Calculations on Y2CoSn8 (P4/mmm) with DFT-LDA yield a density of states N(E) averaged over approximately EF ± 0.4 eV of 0.550 states/eV per atom. Calculations on HfVGeO6 (#156) (pressurized to 10 GPa) with DFT-LDA yield a mean atomic volume of 8.9 A^3/atom. Calculations on rock-salt tantalum carbide with GGA-PBEsol yield a density of states N(E) averaged over approximately EF ± 0.2 eV of 0.313 states/eV per atom and an average electron speed at the Fermi level of 9.640 10⁵ m/s. With AM05, we obtain for L12 TiPt3 (#221) a mean atomic volume of 14.7 A^3/atom. In the lab, it shows a volume of 14.80 Å³/atom (diffraction). With LAK, we obtain for TiO2-II (Pbcn) (-0.8% uniaxial strain along [001]) a hole conductivity effective mass (directional harmonic mean) of 1.171 mₑ, a total energy per atom referenced to zero strain of 0.876 meV/atom and a σ_uniaxial (tensile > 0) of -2.444 GPa. Experimentally, unstrained TiO2 (anatase, I41/amd) has a hole mass of 0.8 m_e (298 K). Calculations on ilmenite-type nickel titanate (under biaxial strain of -2.4% in the (0001) plane) with GGA-PBE yield a cell length a of 4.944 angstrom, a c of 14.13 angstrom, a mass per unit volume of 5.147 g/cc, a mean NN distance of 1.898 angstrom, a shortest O nearest-neighbour distance of 1.866 angstrom and a d_max from O to its first coordination shell of 2.112 angstrom. In the lab, unstrained NiTiO3 (hexagonal, R-3) shows a density of 5 g/cm³ (298 K). In the lab, unstrained NiTiO3 (R-3) shows a = 5.028, c = 13.812 Å (powder, X-ray diffraction). With PBE+D3(BJ), we obtain for ordered W0.5Mo0.5S2 (#164) (under biaxial strain of +0.5% in the (0001) plane) a calculated VBM–CBM gap of 0.77 eV. In the lab, unstrained W0.5Mo0.5S2 (alloy, P63/mmc) shows a band gap of 1.4 eV (photoluminescence at ambient conditions). With PET-OMat-S (machine-learned potential), we obtain for TaNbP8 (P4/mmm) a mean atomic volume of 17.0 A^3/atom. Calculations on Pd8PI (#81) (under uniaxial strain of -1% in the [110] direction) with GGA-PBE yield a mean atomic volume of 16.5 A^3/atom. With GW (G₀W₀@PBE), we obtain for wurtzite AlAs (P63mc) a calculated Eg (direct) of 2.589 eV. Experiment gives AlAs (F-43m) a smallest direct gap of 3.0 eV (298 K). With SevenNet-0 (machine-learned potential), we obtain for C (carbon) (#227) (under uniaxial strain of -0.5% in the [110] direction) a total energy per atom referenced to zero strain of 0.311 meV/atom and a σ_uniaxial (tensile > 0) of -3.494 GPa. Calculations on Al4TeSe2S (#156) with vdW-DF-cx yield a calculated Eg (direct) of 1.330 eV. Calculations on CsCu2Cl3 (#63) (under biaxial strain of +0.8% in the (001) plane) with r²SCAN (remark: doubtful) yield a hole conductivity effective mass (directional harmonic mean) of 4.126 mₑ. Calculations on BiSbSTe2 (#160) with PBE+D3(BJ) yield a calculated VBM–CBM gap of 0.52 eV. With GGA-PBE, we obtain for NbInS2 (#187) a lowest ω_opt(Γ) (< 0 if imaginary) of 20.72 1/cm. With vdW-DF2, we obtain for Ti8O13 (#148) a mean atomic volume of 12.3 A^3/atom.